DFT results

Compound  Space group  System  experimental value  Functional  Volume per atom [Å^3/atom]
hexagonal Li3P  -  -  volume 14.63 Å³/atom (167 K, diffraction)  PBEsol+D3(BJ)  14
tetragonal ordered Sc0.8In0.2N  I4/m, no. 87  -  -  PET-OMat-S (machine-learned potential)  12
chalcopyrite MgGeSb2  -  1.5 GPa  -  PBEsol+D3(BJ)  30
SiSSe  C2/m  -  -  rVV10  26
AgNO3  R3c  -  AgNO3 (Pbca): volume 12.97 Å³/atom (diffraction)  SevenNet-l3i5 (machine-learned potential)  14
orthorhombic Ga5Sn  Cmmm, no. 65  -  -  SOGGA  19
perovskite Ti3AlC  -  (001) biaxial strain, ε = +2.4%  -  r2SCAN meta-GGA  15
tetragonal ZnGdPtGe2  I-4m2, no. 119  -  -  DFT (PBEsol)  18